DFT (r2SCAN) predicts that GeMg2O6Sn (C2/m, monoclinic) has an average high-frequency dielectric constant of 3.734 and an orientationally averaged refractive index in the long-wavelength limit of 1.932. DFT (PBEsol) gives CHf2P (P63/mmc, hexagonal) (remark: without LO-TO splitting) a highest Γ-point phonon frequency of 531 1/cm. DFT (r2SCAN) predicts that CuGaMn (P63/mmc, hexagonal) (remark: doubtful; without LO-TO splitting) has a highest Γ-point phonon frequency of 276 1/cm. rev-vdW-DF2 gives ordered Cs0.25Rb0.75I2 (Cm, monoclinic) (remark: doubtful: it includes the strain energy of another functional's geometry) a ΔEf of -1.32 eV/atom. DFT (r2SCAN) predicts that CuLiMgS4Sn (I-4, tetragonal) (biaxially strained by +3% in the (001) plane, cell otherwise fixed) (remark: without LO-TO splitting) has a highest Γ-point phonon frequency of 328 1/cm. DFT (PBEsol) gives FeIrRhGe (F-43m) a ΔEf of -0.14 eV/atom. DFT (r2SCAN) gives Ir5Ru (Cmmm, orthorhombic) (+2% equibiaxial strain in (001)) a lowest optical phonon frequency at Γ (imaginary shown as negative) of 103.6 1/cm. DFT (r2SCAN) gives ordered PbSi0.25Ge0.75 (R3m, rhombohedral) a lowest optical phonon frequency at Γ (imaginary shown as negative) of 11.08 1/cm. HSE06+BSE predicts that BiGaO3 (Cm, monoclinic) (+1% equibiaxial strain in (001)) has a refractive index at 589 nm including excitonic effects of 2.379. optB88-vdW predicts that PdF4 (Fdd2) (+2.4% biaxial strain in the (001) plane) has a strain-induced change in total energy of 4.457 meV atom⁻¹ and a mean in-plane stress σ∥ (positive = tensile) of 2.372 GPa. DFT-LDA gives Zr4SiC2P (P-6m2) a cell volume per atom of 15.2 Å^3/atom. When CuO2Sr (P4/mmm) is measured, a = 3.93, c = 3.43 Å (tetragonal). When CuO2Sr (Cmcm) is measured, the density is 5.32 g/cm³ (single crystal, X-ray density). DFT (r2SCAN) gives infinite-layer CuO2Sr a crystal density of 5.782 g/cm3, an average nearest-neighbor distance ⟨dNN⟩ of 2.116 Å, a lattice parameter a of 3.907 Å, a cell parameter along the c axis of 3.447 Å and an average distance from the Cu site to its 4 nearest neighbors of 1.953 Å. DFT (PBEsol) predicts that Ba2ScSbO6 (Fm-3m) has a bulk modulus B0 of 153 GPa. hybrid DFT (HSE06) predicts that CdK2O2 (I4/mmm, tetragonal) has a crystal density of 3.372 g/cm3, an average nearest-neighbor distance ⟨dNN⟩ of 2.254 Å, a lattice parameter a of 3.925 Å, a cell parameter along the c axis of 14.23 Å and an average distance from the K site to its 5 nearest neighbors of 2.792 Å. DFT (PBEsol) predicts that O2Sr (P42/mnm, tetragonal) has an E − E(C2/c) of 80.81 meV atom⁻¹. HISS predicts that Ag2AsCuTe4 (I-4, tetragonal) (+1% equibiaxial strain in (110)) has a cell volume per atom of 30.0 Å^3/atom. DFT-LDA gives CdCuGaTe3 (Cm, monoclinic) (remark: doubtful: it includes the strain energy of another functional's geometry) a ΔEf of -0.25 eV/atom. DFT (PBEsol) gives AlAu2Zn (P4/mmm, tetragonal) a cell volume per atom of 15.6 Å^3/atom. MACE-MPA-0 (machine-learned potential) predicts that fluorite-type GeO2 has an E − E(Pa-3) of 340.4 meV atom⁻¹. When Al3Ta (I4/mmm) is measured, the formation enthalpy is -26.1 kcal/mol, or -0.283 eV/atom (298 K). PET-OMat-S (machine-learned potential) predicts that Al3Ta (P63/mmc, hexagonal) has a ΔEf of -0.17 eV/atom. SevenNet-l3i5 (machine-learned potential) gives AsF5ORb2 (I4mm, tetragonal) (+1% equibiaxial strain in (110)) a cell volume per atom of 19.2 Å^3/atom. PET-MAD-S 1.6 (machine-learned potential) predicts that PbSn2Te4Zn (C2/m, monoclinic) (remark: without LO-TO splitting) has a highest Γ-point phonon frequency of 122 1/cm. DFT (PBEsol) predicts that Fe2InTa (Fm-3m, cubic) has a stiffness matrix element C44 of 124.5 GPa, a Poisson's ratio (Voigt–Reuss–Hill average) of 0.276, a longitudinal wave speed cL in a polycrystal of 5.559 km s⁻¹, a polycrystalline transverse sound velocity of 3.092 km s⁻¹ and a θD^el of 427.3 K. r²SCAN+rVV10 predicts that Ba3In4O9 (R-3, rhombohedral) has a ΔEf of -2.31 eV/atom. DFT (r2SCAN) gives AlAsInP (Pmc21, orthorhombic) (remark: without LO-TO splitting) a highest Γ-point phonon frequency of 401 1/cm. SCAN+rVV10 gives AgAu2In (P4/mmm, tetragonal) a ΔEf of -0.17 eV/atom. LAK predicts that BaO4Y2 (Fd-3m, cubic) (remark: doubtful: it includes the strain energy of another functional's geometry) has a ΔEf of -3.62 eV/atom. In the lab, Ge0.25Si0.75 (diamond-type random alloy, Fd-3m) shows a highest zone-centre phonon of 502 cm⁻¹ (film, 300 K, Raman scattering). DFT (PBEsol) predicts that ordered Ge0.25Si0.75 (P2/m, monoclinic) (-1.5% equibiaxial strain in (010)) (remark: without LO-TO splitting) has a highest Γ-point phonon frequency of 507 1/cm. DFT (PBEsol) predicts that Ge4HfSb4Zr3 (I4mm, tetragonal) has a ΔEf of -0.65 eV/atom. HLE16 predicts that MgSe2Te3Zn4 (P1, triclinic) has a CBM effective mass of 0.19 mₑ. HISS predicts that FrK2TaO4 (I-42m) has a lowest optical phonon frequency at Γ (imaginary shown as negative) of 48.94 1/cm. PET-OMAD-S+D3(BJ) (machine-learned potential) predicts that Al2GaP3 (P3m1, trigonal) (uniaxial strain ∥ [0001]: +2%) has a strain-induced change in total energy of 3.476 meV atom⁻¹ and a uniaxial normal stress (compression negative) of 2.818 GPa.